crystal, symmetry, system, measured, functional, remark, result
ordered Al0.375Ga0.625As, Cm, -, -, r2SCAN meta-GGA, -, average bond length from Al to its 4 closest atoms 2.455 Å
Ni2B, I4/mcm, "(101) surface, 8.0 Å film", -, vdW-DF-cx, -, average DOS within approximately ±0.2 eV of the Fermi level 0.615 states/eV per atom
InAlN2, P3m1, "neutral Cu interstitial, 36-atom cell, from the pure elements", -, PBE+rVV10L, doubtful: it includes the strain energy of another functional's geometry, formation energy E_f 3.7 eV
bismuth telluride (Bi2Te3), R-3m, "2D form, 2 monolayers", Bi2Te3 (R-3m): electron affinity 5.2 eV, r2SCAN+D3(BJ), -, electron affinity χ 4.3 eV
Sn3GeO8, P2, "Ga substituting for Sn (site 1 of 3), 1 in 6", -, DFT (PBEsol), -, substitution energy 1.6 eV
Sb2Te3, R-3m, "neutral Te vacancy defect (3-fold site), -1% biaxial strain in the (0001) plane, 35-atom supercell", -, PBE+D3(BJ), -, mean outward displacement of first-shell atoms from the defect site -0.205 Å; largest host-atom relaxation distance 0.221 Å
cobalt nickel silicide (CoNiSi4), P4/mmm, "(101) face, 9.2 Å thick film", -, DFT (PBE), doubtful: it includes the strain energy of another functional's geometry, γ_surf 1.3 J m-2
bismuth selenide (Bi2Se3), -, "Se-site Sb (3-fold site) in a sheet, 16.7% Sb doping", -, WC, "doubtful: the k-mesh, or the interpolation on it, may be too coarse", calculated width of the largest electronic gap close to EF 0.330 eV
In5GaTe5Se, -, sheet, -, SCAN, doubtful: it includes the strain energy of another functional's geometry, ΔE_mix vs. isostructural 2D In5GaSe6 and 2D In5GaTe6 14.89 meV atom⁻¹
intermetallic Ta5NbFe7, R3m, -, -, DFT (PBEsol), -, theoretical density 13.12 g/cc; mean nearest-neighbor separation 2.540 Å; unit cell dimension a 4.794 Å; length of lattice vector c 26.49 Å; average bond length from Ta to its 14 closest atoms 2.836 Å; average bond length from Nb to its 14 closest atoms 2.892 Å
Co3Si, P63/mmc, "(0001) surface, 7.8 Å film", -, PET-MAD-S 1.6 (machine-learned potential), -, γ_surf 2.4 J m-2
antifluorite Rb2Se, Fm-3m, "(111) face, 9.2 Å thick film", -, r2SCAN+rVV10, -, ionisation energy 3.2 eV
tin molybdenum sulfide (SnMoS4), Cm, -, -, PET-OMAD-S (machine-learned potential), doubtful: it includes the strain energy of another functional's geometry, enthalpy of formation -0.4 eV/atom
CuInTe2, C2/m, -, CuInTe2 (I-42d): formation enthalpy -107.1 kJ/mol, PET-OMAD-S (machine-learned potential), -, enthalpy of formation -0.1 eV/atom
tetrataenite (NiFe), -, "(110) face, 5.2 Å thick film", -, DFT (PBEsol), -, mean nearest-neighbor separation 2.446 Å; distance between the top and bottom atomic planes of the slab 3.472 Å; minimum atomic pair distance r_min 2.434 Å
lithium magnesium nitride (LiMgN), Pnma, "(001) face, 10.0 Å thick film", "bulk LiMgN (alloy, Fm-3m): band gap 3.2 eV (photoacoustic spectroscopy)", HSE06@PBE, -, calculated minimum vertical band gap 1.463 eV
Ba3EuO4, Pm-3m, -, -, DFT (PBE), -, isotropic shear modulus μ (Hill approximation) 39.30 GPa; Young's modulus (Voigt–Reuss–Hill average) 99.91 GPa; maximum zone-centre vibrational frequency of the computational cell 223.7 cm-1; maximum local spin moment 6.722 Bohr magnetons; Poisson's ratio from the Hill-averaged bulk and shear moduli 0.271; longitudinal wave speed cL in a polycrystal 4.431 km s⁻¹
LuAl3O6, Cm, -, -, MACE-MPA-0+D3(BJ) (machine-learned potential), -, B0 166 GPa
ordered Sn0.5Ge0.5O2, P21/c, "(010) face, 7.0 Å thick film", -, HSE03, -, electron affinity χ 6.0 eV
CdZnS2, R3m, "(11-20) surface, 4.0 Å film", -, DFT-LDA, -, ionisation energy 6.4 eV
ordered Ta0.75Nb0.25P, C2, -, -, DFT (PBEsol), -, enthalpy of formation -1.1 eV/atom
scacchite (MnCl2), -, -, -, DFT-LDA, not the ground state, magnetic moment 1.7 μ_B/atom
platinum molybdenum telluride (PtMo3Te8), Pmm2, -, -, r2SCAN+rVV10, -, average DOS within approximately ±0.4 eV of the Fermi level 0.365 states/eV per atom
platinum sulfide (PtS), P42/mmc, -, band gap 0.64 eV (thermal gap), HSE06 hybrid DFT, -, calculated minimum vertical band gap 1.701 eV
2H-Ag, -, "(0001) face, 7.2 Å thick film", -, DFT (PBE), -, mean nearest-neighbor separation 2.918 Å; distance between the top and bottom atomic planes of the slab 4.748 Å; minimum atomic pair distance r_min 2.918 Å
hexagonal La2O3, P-3m1, "(0001) face, 6.2 Å thick film", La2O3 (P-3m1): electron affinity 1.9 eV, DFT (PBE), -, electron affinity χ 1.8 eV
potassium zinc phosphide (K4ZnP2), R-3m, "(11-20) face, 8.5 Å thick film", -, DFT (PBE), -, electron affinity χ 2.5 eV
ZrMoS4, Pmmn, "sheet, 1 layer", -, PBE+D3(BJ), -, enthalpy of formation -1.0 eV/atom
intermetallic IrSn2, Fm-3m, -, "band gap 0 eV (a metal, no gap)", DFT (PBEsol), -, calculated E_gap 0.0 eV
intermetallic Ag3La, Fm-3m, -, -, DFT (PBEsol), -, c11 78.72 GPa; c12 74.05 GPa; c44 -2.90 GPa; maximum zone-centre vibrational frequency of the computational cell 138.7 cm-1
TiGe2O6, C2, -, -, PBEsol+U, -, atomic volume 15 A^3/atom
ordered Mg0.5Cd0.5Se, R3m, "neutral antisite Se on the Mg sublattice, 28-atom host supercell", -, r2SCAN meta-GGA, -, mean outward displacement of first-shell atoms from the defect site 0.113 Å; largest host-atom relaxation distance 0.177 Å